Crystal	Space group	Case	experimental value	Theory	Remark	Result
lanthanum iron silicide (LaFe9Si4)	I4/mcm, #140	-	-	r2SCAN meta-GGA	-	shear modulus 64 GPa; Young's modulus 162 GPa
C2 O1 Ti4	C2/m, #12	-	-	r2SCAN meta-GGA	-	volume 11 Å³/atom
intermetallic OsSn	P2_13, #198	(211)-oriented surface	-	r2SCAN meta-GGA	may be polar	surface energy 1.2 J/m2
lanthanum oxide (La2O)	R-3m, #166	-	-	r2SCAN meta-GGA	-	net magnetic moment 0.0 μB/atom
Li3BN2 (lithium boron nitride)	P2_1/c, #14	-	-	HSE06 hybrid DFT	-	calculated band gap 4.7 eV
B2 C6 Ca1	Cmmm, #65	-	-	r2SCAN meta-GGA	-	net magnetic moment 0.0 μB/atom
manganese iron sulfide (Mn3FeS6)	R-3, #148	-	-	r2SCAN meta-GGA	-	mean voltage with Li down to 0.05 V 1.56 V; capacity for Li down to 0.05 V 779 mAh/g; change of volume with Li down to 0.05 V 88 %
MgB4 (magnesium tetraboride)	Pnma, #62	-	volume 9.04 Å³/atom (diffraction)	r2SCAN meta-GGA	-	volume 9 Å³/atom
cementite-type tricobalt carbide	-	(031)-oriented surface	-	r2SCAN meta-GGA	-	work function 5.1 eV
dolomite-type MgSn(BO3)2	-	-	-	r2SCAN meta-GGA	-	bulk modulus 154 GPa
gallium niobium oxide (GaNb3O9)	C2/c, #15	-	-	r2SCAN meta-GGA	-	shear modulus 17 GPa; Young's modulus 40 GPa
Mg2CdZn2Te5	I-4m2	-	-	r2SCAN+rVV10	-	formation energy -0.7 eV/atom
clinoenstatite-type magnesium metagermanate	-	-	-	AFQMC on cohesion (with the RPA's size correction)	-	cohesive energy by AFQMC 5.18 eV per atom; share of the cohesive energy that comes from correlation 36.4 %
NaCl-type yttrium monotelluride	-	-	-	r2SCAN meta-GGA	-	formation energy -1.5 eV/atom
barium tin oxide (Ba3Sn2O7)	I4/mmm, #139	-	-	AFQMC on cohesion (with the RPA's size correction)	-	cohesive energy by AFQMC 5.21 eV per atom; share of the cohesive energy that comes from correlation 40 %
intermetallic ThFeCo4	P-6m2, #187	(21-32)-oriented surface	-	r2SCAN meta-GGA	-	surface energy 2.0 J/m2